Computed values

Task: estimate the DFT-LDA result for powellite (CaMoO<sub>4</sub>) (under biaxial strain of +2% in the (110) plane).
Answer: cell volume per atom 12.6 Å^3/atom
In the lab, unstrained CaMoO4 (I41/a) shows a volume of 12.98 Å³/atom (diffraction).

Q: What does HISS give for rhombohedral LaAlO<sub>3</sub> (-0.8% strain applied along the [0001] axis)?
A: The theoretical lowest direct bandgap is 6.131 eV.
In the lab, unstrained LaAlO3 (perovskite, R-3c) shows a band gap of 5.6 eV.

Q: What does r²SCAN give for orthorhombic Cs<sub>2</sub>Li<sub>4</sub>BiSb in Pmm2?
A: The E<sub>form</sub> is -0.67 eV atom⁻¹.

Task: estimate the SG4 result for In2Ga3AlP6 in P-4m2.
Answer: stiffness matrix element C13 60.78 GPa, stiffness matrix element C33 118.5 GPa, stiffness matrix element C44 53.92 GPa, isotropic Poisson ratio (VRH) 0.276, estimated Vickers hardness (empirical correlation) 6.340 GPa and polycrystalline longitudinal sound velocity 5.713 km s⁻¹